Simulation summary

Crystal  Space group  System  experiment  Functional  Remark  Result
monoclinic Ga2 In1 P3  Cm  +0.75% uniaxial strain along [100]  -  GGA-PBEsol  -  V/N 22 Å3/atom
trigonal Eu1 Ge1 N2  P3m1  +2.4% uniaxial strain along [1-100]  -  GGA-PBEsol  -  Fermi velocity averaged over the Fermi surface 0.945 10⁵ m/s; largest local magnetic moment (spin contribution) 6.363 μB; strain-induced change in total energy 1.140 meV per atom; longitudinal stress in uniaxial tension (+) or compression (−) 0.935 GPa
orthorhombic ordered Zr₀.₂₅Hf₀.₇₅Si  Cmc2₁  Cmc21 order with 40% unlike pairs  -  r²SCAN  -  E_f -0.9 eV per atom
orthorhombic C1 Hf2 N3 Zr2  Imm2  -1% biaxial strain in the (010) plane  -  PET-OMAD-S (machine-learned potential)  -  V/N 12 Å3/atom
CaHfO2S  P4/mmm  at 3 GPa  -  GGA-PBEsol  -  V/N 16 Å3/atom
C5 Si3  -  isolated sheet  -  LDA  doubtful  IP 5.1 eV
GaN  P63/mmc  at 6 GPa  GaN (2H, P63mc) at ambient pressure: band gap 3.39 eV (300 K)  GLLB-SC  -  calculated Eg 2.6 eV
rhombohedral Ni2 O6 Pt1 Te1  R3  -2.4% uniaxial strain along [11-20]  -  GGA-PBE  -  cell parameter a 5.350 angstrom; lattice constant c 14.16 angstrom; calculated density 7.739 g/cm³; average nearest-neighbor distance ⟨dNN⟩ 2.058 angstrom; minimum distance from Ni to its nearest neighbors 2.037 angstrom; distance from Ni to its farthest first-shell neighbor 2.154 angstrom
monoclinic Ga1 La1 Li2 O4  C2/m  at 10 GPa  -  GGA-PBEsol  doubtful  reciprocal of the direction-averaged inverse hole effective mass 2.646 m₀
tetragonal Al2 Ga1 N4 Y1  P4̄2m  -  -  GGA-PBEsol  -  softest optical mode frequency at q = 0 (negative if unstable) 169.4 cm-1; mean electronic dielectric constant ε∞ 6.043; isotropically averaged refractive index n(λ → ∞) 2.458; birefringence n∥ − n⊥ relative to the optic axis 0.035
beta-Ti₃Au  -  -0.8% biaxial strain in the (001) plane  -  GGA-PBEsol  -  softest optical mode frequency at q = 0 (negative if unstable) 107.3 cm-1
rhombohedral Au7 Rb4 Sn2  R3̄m  -  -  PW91  -  average DOS within approximately ±0.4 eV of the Fermi level 0.264 states/eV per atom
tetragonal Hf3 N7 Ru1 Zr3  I4mm  -  -  PET-OMAD-S (machine-learned potential)  -  V/N 11 Å3/atom
tetragonal As2 Cu4 Li1 P1  P4/mmm  at 16 GPa  -  GGA-PBEsol  -  average DOS within approximately ±0.2 eV of the Fermi level 0.287 states/eV per atom
K2S  Fm-3m  -  volume 33.65 Å³/atom (diffraction)  PBEsol+D3(BJ)  -  V/N 31 Å3/atom
monoclinic ordered Mg₀.₂₅Cd₀.₅Zn₀.₂₅Te  Cm  -  -  GGA-PBEsol  -  average electron effective mass 0.09 m₀
In3P2As  P3m1  -1.5% biaxial strain in the (0001) plane  -  LDA  -  perpendicular strain ε⊥ along the (0001) normal 0.958 %
orthorhombic ordered In₀.₅Al₀.₅P₀.₅As₀.₅  Pmm2  +1.5% shear strain between [100] and [001]  -  PBE0  -  calculated Eg 2.5 eV
rhombohedral chromium tribromide  -  -  optical gap 1.48 eV (1.6 K, photoluminescence)  PBE0  -  calculated Eg 3.6 eV
In2O3  P6/mmm  -  In2O3 (R-3c): volume 12.61 Å³/atom (diffraction)  PET-OMat-S+D3(BJ) (machine-learned potential)  -  V/N 17 Å3/atom
monoclinic Pd1 Pt1 Se2 Te2  Pm  +2.4% uniaxial strain along [010], other dimensions held  -  GGA-PBE  -  average DOS within approximately ±0.2 eV of the Fermi level 0.407 states/eV per atom
tetragonal O4 Ti1 V1  I4̄m2  started as Imm2  -  r²SCAN  doubtful: it includes the strain energy of another functional's geometry  E_f -3.0 eV per atom
CdHgSeTe  P3m1  -3% biaxial strain in the (0001) plane, other dimensions held  -  r²SCAN  -  average nearest-neighbor distance ⟨dNN⟩ 2.659 angstrom; minimum distance from Hg to its nearest neighbors 2.668 angstrom; distance from Hg to its farthest first-shell neighbor 2.784 angstrom
monoclinic ordered K₀.₅Na₀.₅HTe  Pm  -  -  WC  -  reciprocal of the direction-averaged inverse hole effective mass 0.507 m₀